Task: estimate the GGA-PBEsol result for Cu₃Se₂Te (P3m1, no. 156).
Answer: average volume per atom 20.3 Å³/atom

Experiment gives TiO2 (P42/mnm) a volume of 10.41 Å³/atom (diffraction).
Q: What does GGA-PBEsol give for titanium(IV) oxide (P4₂/nmc, no. 137)?
A: The average volume per atom is 9.7 Å³/atom.

Q: What does GGA-PBEsol give for WNb₃HfC₅ (R3m, no. 160) (+0.5% equibiaxial strain in (0001))?
A: The average volume per atom is 11.1 Å³/atom.

Task: estimate the GGA-PBEsol result for Hf₂CN (R3̄m, no. 166) (-0.5% equibiaxial strain in (0001)).
Answer: average volume per atom 11.7 Å³/atom

Q: What does MACE-MPA-0 (machine-learned potential) give for CoNaF₄ (Cmmm, no. 65) (-1.5% equibiaxial strain in (001))?
A: The average volume per atom is 13.8 Å³/atom.

Q: What does GGA-PBE give for MnAg₂Si (Fm3̄m, no. 225)?
A: The average volume per atom is 16.3 Å³/atom.

In the lab, ScAlO3 (Pnma) shows a volume of 9.30 Å³/atom (293 K, diffraction).
Q: What does SevenNet-0 (machine-learned potential) give for ScAlO3 (R32)?
A: The average volume per atom is 10.3 Å³/atom.

In experiments on Ru (P63/mmc), the volume is 13.57 Å³/atom (diffraction).
Task: estimate the WC result for fcc elemental ruthenium.
Answer: average volume per atom 13.4 Å³/atom